First-principles data

With r2SCAN+D3, we obtain for K2Ce(PO4)2 in No. 141 a computed Eg (direct) of 1.85 eV. Experiment gives K2Ce(PO4)2 (P21/c) a band gap of 2.46 eV (optical absorption).
Calculations on Ba8Sn4S15 in Pca21 (on the r2SCAN+rVV10 structure) with r2SCANh yield a computed band gap of 2.9 eV. When it is measured, the band gap is 2.31 eV (orthorhombic).
Calculations on IrSn2 in No. 225 with rev-vdW-DF2 yield a mean atomic volume of 22 Å3/atom. Experiment gives IrSn2 (Fm-3m) a volume of 21.22 Å³/atom (diffraction).
Calculations on diamond cubic Si (r2SCAN-optimized structure) with B3LYP yield a computed Eg (direct) of 3.83 eV. As measured, it has a smallest direct gap of 3.29 eV (at 300 K, by electroreflectance, on a single crystal).
Calculations on K4Nb6O17 in Pna21 (on the r2SCAN structure) with r2SCAN with spin-orbit coupling yield a computed band gap of 3.3 eV. When it is measured, the band gap is 3.3 eV.
With r2SCANh, we obtain for zinc blende ZnS an elastic stiffness coefficient c33 of 108 GPa, an elastic stiffness coefficient c44 of 50.4 GPa and an elastic stiffness coefficient c66 of 50.4 GPa. In the lab, it shows a C44 of 46 GPa (cubic).
With rVV10, we obtain for CaTiSiO5 in No. 15 a K0 of 127 GPa. Experimentally, it has a bulk modulus of 131.4 GPa (titanite structure, A2/a, isothermal, high-pressure phase, fit to data above 3.6 GPa, K' fixed at 4, high-pressure X-ray diffraction).
With vdW-DF3-opt2, we obtain for Ag5IO6 in No. 167 a lattice parameter a of 5.894 angstrom and a cell parameter along the c axis of 32.731 angstrom. Experimentally, it has a = 5.937, c = 32.147 Å (diffraction).
Calculations on KAg2SbS3 in No. 2 with r²SCAN yield a mean atomic volume of 25 Å3/atom. When it is measured, the volume is 24.70 Å³/atom (293 K, diffraction).
With QSGW, we obtain for monoclinic GeP (based on the r²SCAN-rVV10 crystal structure) a computed band gap of 1.4 eV. In experiments on GeP (C2/m), the band gap is 0.9 eV.
With revPBE, we obtain for Nb4AlC3 in No. 194 a ΔHf of -0.6 eV atom⁻¹.
With G₀W₀@HSE06 with spin-orbit coupling, we obtain for VOCl in Pmmn (on the r2SCAN+U+rVV10 structure) a computed band gap of 3.6 eV. In the lab, VOCl (Pmmn) shows a band gap of 2.0 eV.